DFT results

We ran HSE06 on BiLaMg₂O₆ (space group R3) (R3 ordered phase, 25% dissimilar pairs) and found that its theoretical band gap E_g is 3.22 eV.

When V3Cr3Ge2 (space group R32) is calculated with PBEsol, the lowest zone-center optical phonon frequency (negative if imaginary) is 155.8 cm^-1.

We ran PBEsol on PtPd₂C₂ (space group C2) and found that its mean atomic volume is 12.2 Å^3/atom.

We ran PET-OMat-S (machine-learned potential) on PdCo₃Se₄S₄ (space group C2/m) (remark: doubtful: it includes the strain energy of another functional's geometry) and found that its formation energy from the elements is -0.28 eV per atom.

When B₂GaAl₂N₅ (space group I-4m2) is calculated with HSE06, the theoretical band gap E_g is 4.29 eV.

When niobium pentachloride (space group P6₃/mmc) is calculated with LDA, the mean atomic volume is 28.2 Å^3/atom. In the lab, NbCl5 (C2/m) shows a volume of 26.88 Å³/atom (diffraction).

When In₃AlScYTe₆ (space group C2) (C2 ordered phase, 40% dissimilar pairs) is calculated with PBEsol, the average DOS within approximately ±0.4 eV of the Fermi level is 0.257 states/eV per atom.

When cubic barium zirconate (space group Pm-3m) (input structure in space group P4/mbm) is calculated with WC (remark: doubtful: it includes the strain energy of another functional's geometry), the energy relative to the I4/mcm phase is 1.18 meV/atom.

When NbRb₂Br₆ (space group C2/m) is calculated with PBEsol, the formation energy from the elements is -1.45 eV per atom.

When C₃H₅NTe₂ (space group P-1) (at 4 GPa) is calculated with rVV10 (remark: doubtful), the direction-averaged hole mass m_h (harmonic mean) is 1.027 m_e.

When Pb₄CdS₄Se (space group R3m) is calculated with PET-OMAD-S (machine-learned potential), the mean atomic volume is 25.0 Å^3/atom.

We ran G0W0+BSE on WMoZrO₈ (space group Cm) (at 6 GPa) and found that its ground-state direct-exciton binding energy is 0.950 eV, its optical gap (lowest bright exciton) is 4.047 eV and its RI at 589 nm (incl. excitons) is 2.331.

We ran HSE06 on ecandrewsite (zinc metatitanate) (+2% isotropic strain within the (0001) plane) and found that its electron effective mass is 2.77 m_e.

We ran OFR2 on Pd2CrTe4 (space group C2/m) (spins parallel) and found that its theoretical band gap E_g is 0.00 eV.

We ran vdW-DF2 on ZnHg₃S₂Te₂ (space group P3m1) and found that its formation energy from the elements is -0.30 eV per atom.

We ran PET-MAD-S 1.6+D3(BJ) (machine-learned potential) on PoPBr (space group P3m1) and found that its mean atomic volume is 28.9 Å^3/atom.

When Hg₃MgS₂Se₂ (space group R3m) is calculated with PBEsol+D3(BJ), the formation energy from the elements is -0.52 eV per atom.

When YbRbSe₂ (space group R-3m) is calculated with HSE06 (remark: 4f levels left out), the theoretical E_g (direct) is 3.715 eV.

When CuNiCo₄ (space group P-6) is calculated with HSE06, the theoretical band gap E_g is 0.00 eV.

When CuLa₂Si₂ (space group C2/m) is calculated with PET-OMAD-S (machine-learned potential), the mean atomic volume is 21.6 Å^3/atom.

When Zr₃Ba₄O₁₀ (space group I4/mmm) is calculated with SevenNet-l3i5+D3(BJ) (machine-learned potential), the C44 is 60.24 GPa, the polycrystalline Poisson's ratio ν (Hill average) is 0.264, the longitudinal wave velocity of the polycrystalline aggregate is 6.200 km s⁻¹, the speed of sound (shear waves, polycrystal) is 3.513 km s⁻¹ and the Θ_D (elastic) is 461.4 K.

When InSiO₃ (space group P-31m) (uniaxial strain ∥ [1-100]: -3%, transverse dimensions constant) is calculated with r2SCAN, the direction-averaged hole mass m_h (harmonic mean) is 0.992 m_e, the strain-induced change in total energy is 10.69 meV/atom and the σ_uniaxial (tensile > 0) is -8.148 GPa.

We ran rVV10 on C₁₆H₈N₂ (space group P-1) and found that its theoretical band gap E_g is 1.36 eV.

When C2H8BrNOGe (space group P-1) (at 4.5 GPa) is calculated with DD-r2SCANH, the theoretical band gap E_g is 6.41 eV.

We ran MS-B86bl on NaCl-type cadmium selenide (shear strain of +1.8% between the [110] and [001] directions) and found that its theoretical band gap E_g is 0.00 eV. In the lab, unstrained CdSe (phase not stated) shows a band gap of 1.8 eV (300 K, direct; wurtzite or zinc blende not distinguished).

We ran OFR2 on RhAgCs₂Cl₆ (space group Fm-3m) (same cell size and shape as Rb₂AgRhCl₆) and found that its theoretical band gap E_g is 0.71 eV.

We ran r2SCAN on Pt₂Fe (space group I4₁/amd) (spin polarisation off) and found that its average DOS within approximately ±0.4 eV of the Fermi level is 1.761 states/eV per atom and its relative energy vs. the run started from ferromagnetic order is 1757 meV per Fe atom.

We ran PBEsol on SnInNi (space group F-43m) and found that its average DOS within approximately ±0.2 eV of the Fermi level is 0.367 states/eV per atom, its average Fermi velocity is 9.374 10⁵ m/s, its Hill-averaged shear modulus G_H is 43.65 GPa, its isotropic Young's modulus in the Voigt–Reuss–Hill (VRH) scheme is 113.4 GPa, its C11 is 159.0 GPa and its C12 is 61.32 GPa.

We ran PBEsol on NaBa2O6Cl (space group Fm-3m) and found that its electron effective mass is 0.51 m_e.

We ran PBEsol on BiSc₃O (space group Pm-3m) (remark: doubtful: the cell is unstable against strain in DFT) and found that its bulk elastic modulus is 101 GPa.

When CrHfN (space group P4/nmm) (uniaxially strained by -1% along [001]) is calculated with r2SCAN, the a is 3.109 Å, the length of lattice vector c is 7.293 Å, the density ρ is 11.52 g cm⁻³, the mean nearest-neighbour distance is 2.111 Å, the min. Cr–1NN distance is 2.062 Å and the longest Cr–X distance (X = first-shell neighbor) is 2.062 Å.

We ran PBEsol on alpha-cristobalite-like carbon dioxide (space group P4₁2₁2) and found that its electron effective mass is 0.92 m_e.